Compound  Symmetry  System  experimental value  Method  Remark  Result
BSi2P  I-42d, tetragonal  P = 8 GPa  -  DFT-LDA  -  theoretical smallest direct gap 0.180 eV
Rb2AgRhH6  P-3m1, trigonal  -  -  HSE06 hybrid DFT  -  theoretical smallest direct gap 3.388 eV
Te  P3221  -  Te (hexagonal, P3121): band gap 0.33 eV  HSE06+D3  -  theoretical smallest direct gap 1.397 eV
Pb4CdSTe4  R-3m, rhombohedral  (0001) biaxial strain, ε = -1.6%  -  DFT-LDA  -  theoretical smallest direct gap 0.659 eV
Zn2Y2Cu2As3P  Cm  -  -  GAM  doubtful: the gap is so narrow that the bands may be crossed or inverted  theoretical smallest direct gap 0.151 eV
Na2Ag2ThS4  C2/m, monoclinic  -  -  GGA-PBEsol  -  theoretical smallest direct gap 1.452 eV
YGaO2Se  P4mm, tetragonal  -  -  GW (G0W0 from r²SCAN)  -  theoretical smallest direct gap 2.940 eV
ilmenite LiNbO3  -  (0001) biaxial strain, ε = +0.5%  unstrained LiNbO3 (R3c): smallest direct gap 3.9 eV (single crystal, 298 K, direct transition)  DD-RSH-CAM  -  theoretical smallest direct gap 6.898 eV
Ga3AsN2  Cmc21  -  -  HSE06 hybrid DFT  -  theoretical smallest direct gap 2.324 eV
ScInPbCl6  P312, trigonal  in the ScInPbBr6 lattice  -  r²SCANh  -  theoretical smallest direct gap 4.615 eV
SbN2F5  Immm, orthorhombic  -  -  HSE06+D3(BJ)  -  theoretical smallest direct gap 6.848 eV; shear modulus (Hill average) 7.91 GPa; Young's modulus (Hill average) 19.94 GPa; Poisson's ratio (Hill average) 0.261
Al3GaO6  Pc  -2% uniaxial strain along [010]  Al3GaO6 (alloy, R-3c): band gap 7.88 eV (film, XPS energy-loss onset)  HISS  -  theoretical smallest direct gap 7.624 eV